DFT results

Y3Sc3Al2N8 in R3m, -0.75% uniaxial strain along [1-100] / PBEsol / cell volume per atom: 11.6 Å³ per atom
Co3Fe in P63/mmc / PBEsol / cell volume per atom: 10.6 Å³ per atom
vanadium monoxide (VO) in F-43m / r²SCAN (remark: not the ground state) / cell volume per atom: 12.0 Å³ per atom [observed: VO (Fm-3m): volume 8.57 Å³/atom (diffraction)]
CaPdPO6 in P312, -3.6% biaxial strain in the (0001) plane / PET-OMat-S (machine-learned potential) / cell volume per atom: 11.3 Å³ per atom
MgPb3S4 in C2/m / HSE06 / cell volume per atom: 24.4 Å³ per atom
tin dioxide (SnO2) in Pbca / rigid-ion Morse (force field) / cell volume per atom: 12.4 Å³ per atom [observed: SnO2 (P42/mnm): volume 11.92 Å³/atom (diffraction)]
MnRh in Pm-3m / PET-OMat-S (machine-learned potential) / cell volume per atom: 13.9 Å³ per atom [observed: volume 14.10 Å³/atom (diffraction)]
SrCdW2O8 in I-4 / PET-MAD-S 1.6 (machine-learned potential) / cell volume per atom: 13.5 Å³ per atom
Y2TiIrSi2 in P-4m2 / PET-OMat-S (machine-learned potential) / cell volume per atom: 19.4 Å³ per atom
AuSn in P4/mmm / r²SCAN / cell volume per atom: 21.8 Å³ per atom [observed: AuSn (P63/mmc): volume 22.35 Å³/atom (diffraction)]
SiO2 in Ama2, at 16 GPa / non-SCC DFTB (tight binding) / cell volume per atom: 10.1 Å³ per atom [observed: SiO2 (P3121) at ambient pressure: volume 12.58 Å³/atom (diffraction)]
CdSe in R-3m / r2SCAN+D3(BJ) / cell volume per atom: 30.6 Å³ per atom [observed: CdSe (P63mc): volume 28.05 Å³/atom (diffraction)]
CH8N4O4S in P-1, at 1 GPa / rVV10 / cell volume per atom: 8.3 Å³ per atom
CuZnGa2 in Cmcm / PBEsol / cell volume per atom: 15.1 Å³ per atom
Al5P2AsSb2 in R3m, R3m order with 29% unlike pairs / HSE06 / cell volume per atom: 24.3 Å³ per atom
Ba2BiAsO2Te3 in Cm / PBEsol / cell volume per atom: 27.8 Å³ per atom
MoTiSiC3 in P3m1 / HSE06 / cell volume per atom: 11.9 Å³ per atom
Ag3AuZn2O8 in P-1 / MACE-MPA-0 (machine-learned potential) / cell volume per atom: 12.3 Å³ per atom
CuSn2Bi in P21/m / PET-OMat-S (machine-learned potential) (remark: doubtful) / cell volume per atom: 24.3 Å³ per atom
Ga2Al4Sb3As3 in P3m1 / r²SCAN / cell volume per atom: 25.9 Å³ per atom
ordered PbSe0.8Te0.2 in R3m / SevenNet-0 (machine-learned potential) / cell volume per atom: 35.7 Å³ per atom
KTlBa2Br6 in R3 / HSE06 / cell volume per atom: 43.6 Å³ per atom
Rb2MgPo2 in Ibam / r²SCAN / cell volume per atom: 44.0 Å³ per atom
HfScIr2 in P42/mmc, uniaxial strain ∥ [100]: +2.4% / r²SCAN / cell volume per atom: 17.1 Å³ per atom
Ag2MnGeS4 in I-4, parallel spins / r²SCAN / cell volume per atom: 22.0 Å³ per atom
MgTaOs2 in P4/mmm / PBEsol / cell volume per atom: 15.3 Å³ per atom
MgHg2STe2 in Cm, at a pressure of 2 GPa / r²SCAN / cell volume per atom: 30.0 Å³ per atom
HfMo6P4 in P-6m2, at 1.5 GPa / r²SCAN / cell volume per atom: 14.6 Å³ per atom
manganese monoboride (MnB) in I41/amd / PBEsol / cell volume per atom: 8.0 Å³ per atom [observed: MnB (Pnma): volume 8.59 Å³/atom (300 K, diffraction)]
VMo3S7Se in Cm / r2SCAN+D3(BJ) / cell volume per atom: 17.9 Å³ per atom
Cu2HgSiO4 in Pmn21 / SevenNet-l3i5 (machine-learned potential) / cell volume per atom: 12.6 Å³ per atom
Sc10Sb3P5Te2 in Amm2 / PBEsol / cell volume per atom: 21.4 Å³ per atom